Computed values

When tetragonal germanium disulphide (GeS2) (I-42d) is calculated with r2SCAN+rVV10, the cell volume per atom is 24.5 Å3/atom. Experiment gives GeS2 (P21/c) a volume of 25.78 Å³/atom (diffraction). When monoclinic AuMnNbSiSn (P2_1/m) is calculated with r2SCAN, the cell volume per atom is 17.4 Å3/atom. We ran r2SCAN on orthorhombic LiPSSi (Pca2_1) and found that its cell volume per atom is 19.4 Å3/atom. When tetragonal Mg2N4TiV (I-4m2) is calculated with PBEsol, the cell volume per atom is 9.2 Å3/atom. We ran r2SCAN+rVV10 on Y4C6N2(N2)3(CN2)6 (P1) and found that its cell volume per atom is 13.3 Å3/atom. We ran r2SCAN+U on LuCuCo2O4 (P-3m1) and found that its cell volume per atom is 13.1 Å3/atom. We ran r2SCAN on Tl2Se2O7 (P1) and found that its cell volume per atom is 18.2 Å3/atom. When triclinic Fe5O8 (P-1) is calculated with r2SCAN+U, the cell volume per atom is 10.2 Å3/atom. When orthorhombic CoFeMn (Cmcm) is calculated with r2SCAN, the cell volume per atom is 12.2 Å3/atom. We ran r2SCAN+U+rVV10 on orthorhombic Cu4O5Pt (Cccm) and found that its cell volume per atom is 11.1 Å3/atom. When BaGa2GeTe5 (P-1) is calculated with r2SCAN, the cell volume per atom is 34.6 Å3/atom. We ran r2SCAN+rVV10 on monoclinic IrO7V2 (C2) and found that its cell volume per atom is 12.3 Å3/atom. When trigonal CN2TaTi2 (P-3m1) is calculated with r2SCAN, the cell volume per atom is 10.1 Å3/atom. When cubic BeFe2Ir (F-43m) is calculated with r2SCAN, the cell volume per atom is 11.7 Å3/atom. When Zr5C4Sb (R-3m) is calculated with r2SCAN, the cell volume per atom is 15.1 Å3/atom. When ZrFe2Co2Si2 (Pnnm) is calculated with r2SCAN, the cell volume per atom is 13.0 Å3/atom. When Mg2Sc2O5 (Pbam) is calculated with r2SCAN, the cell volume per atom is 10.7 Å3/atom. When Ba4CoFeN4 (P21/m) is calculated with HSE06, the cell volume per atom is 22.6 Å3/atom. We ran r2SCAN on orthorhombic CsGe4K6NaSi4 (Pbca) and found that its cell volume per atom is 32.5 Å3/atom. We ran r2SCAN on tetragonal IrOsTi3 (P4/mmm) and found that its cell volume per atom is 15.0 Å3/atom. When orthorhombic FeMg3O20Ru3Sb2Te (Cmm2) is calculated with r2SCAN, the cell volume per atom is 10.8 Å3/atom. We ran r2SCAN on triclinic AlMo3O6 (P1) and found that its cell volume per atom is 11.4 Å3/atom. When rhombohedral Al2HfSe5 (R3m) is calculated with r2SCAN+rVV10, the cell volume per atom is 23.8 Å3/atom. When cubic Ba2HfO6Pd (Fm-3m) is calculated with r2SCAN, the cell volume per atom is 13.6 Å3/atom. When monoclinic BGeO3 (Cm) is calculated with r2SCAN, the cell volume per atom is 16.5 Å3/atom. When cubic AgBr6Cs2Er (Fm-3m) is calculated with r2SCAN, the cell volume per atom is 35.2 Å3/atom. We ran r2SCAN on tetragonal AsS15Sm16 (P4/mmm) and found that its cell volume per atom is 22.9 Å3/atom. When trigonal Se6Ti2Zr (P-31m) is calculated with r2SCAN+rVV10, the cell volume per atom is 23.3 Å3/atom. When tetragonal HoSnTi3 (I4/mmm) is calculated with r2SCAN, the cell volume per atom is 24.1 Å3/atom. We ran r2SCAN on orthorhombic Ca2GaLaS5 (Cmc2_1) and found that its cell volume per atom is 22.8 Å3/atom. When pyrite cobalt disulphide is calculated with r2SCAN+rVV10, the cell volume per atom is 13.9 Å3/atom. In the lab, CoS2 (Pa-3) shows a volume of 14.16 Å³/atom (295 K, diffraction). When tetragonal CrMn2Pd (P4/mmm) is calculated with r2SCAN, the cell volume per atom is 14.5 Å3/atom.